Simulation summary

| compound | symmetry | case | experimental value | functional | remark | calculated band gap [eV] |
|---|---|---|---|---|---|---|
| K2PtSe2 | #71 | [100]–[010] shear strain: +2.25% | - | HSE06 | - | 2.0 |
| ordered In0.25Ga0.75P0.25Sb0.75 | #156 | at the lattice parameters of InGa3PAs3 | - | HSE06 | - | 0.0 |
| Ti2Ge | P4/nmm | - | - | HSE06 | - | 0.0 |
| AsMgNaO4 | #82 | at a pressure of 20 GPa | - | HSE06 | - | 6.3 |
| S6SnTiZr | #156 | +2% [11-20] uniaxial strain, lateral dimensions fixed | - | mTASK | doubtful: the differences between the cells may be largely numerical noise or rounding | 1.2 |
| CoNiSb4W2 | #164 | - | - | rMS-RPBEl | - | 0.0 |
| Mo2Ru | #227 | - | - | HSE06 | - | 0.0 |
| SrMgYWO6 | Cm | on the lattice of CaMgYWO6 | - | r2SCAN | - | 0.0 |
| indium bismuthide | #87 | - | - | HISS | - | 0.0 |
| In2Ga2N3Sb | R3m | at 16 GPa | - | HSE12 | - | 0.0 |
| Br6CaLaNa | #143 | at the lattice parameters of NaSrLaBr6 | - | MS2 | - | 3.6 |
| ordered MoS0.75Se0.25Te | #156 | biaxially strained by +1.6% in the (0001) plane | - | LDA | - | 0.0 |
| zinc blende aluminum phosphide | #216 | +3.6% [111] uniaxial strain, lateral dimensions fixed | unstrained AlP (F-43m): band gap 2.45 eV (300 K, indirect absorption edge) | LC-ωPBE | - | 6.7 |
| CaCu2SiTe4 | #121 | - | - | evGW0@r²SCAN | doubtful: the k-mesh, or the interpolation on it, may be too coarse | 1.7 |
| RbK2ReO4 | I-4 | - | - | PBEsol | - | 2.0 |
| AsBaBrCa | #166 | at the lattice parameters of BaCaSbBr | - | HSE06 | - | 2.6 |
| ordered CdSe0.5Te0.5 | #115 | [001] axis strained uniaxially by -1.5% | - | PBE0 | - | 1.8 |
| PbZn3Se2Te2 | R3m | - | - | HSE06 | - | 1.2 |
| nickel disilicide | #225 | - | - | GW (G0W0@PBEsol) | - | 0.0 |
| Au2GaY3 | #123 | [100] axis strained uniaxially by -0.75% | - | PBEsol | - | 0.0 |
| ordered Zn0.2Cd0.8S0.2Se0.8 | #44 | [100]–[010] shear strain: +4.5% | - | evGW@r²SCAN | - | 1.7 |
| double perovskite Ba2HoO6Sb | - | - | - | r2SCAN | not the ground state | 2.7 |
| Al3Cu | #223 | - | - | HSE06 | - | 0.0 |
| HfTaAlC | P-6m2 | on the lattice of TiTaAlC | - | HSE06 | - | 0.0 |